| Compound | Space group | observed | Method | Result |
|---|---|---|---|---|
| Zr2GeSiO8 | #12 | - | DFT (PBEsol) | frequency of the lowest Γ-point optical mode (negative values denote imaginary frequencies) 55.67 cm⁻¹ |
| defect chalcopyrite CdAl2S4 | I-4 | bulk modulus 44.6 GPa (powder, high-pressure X-ray diffraction) | PET-OMAD-S (machine-learned potential) | B0 41 GPa |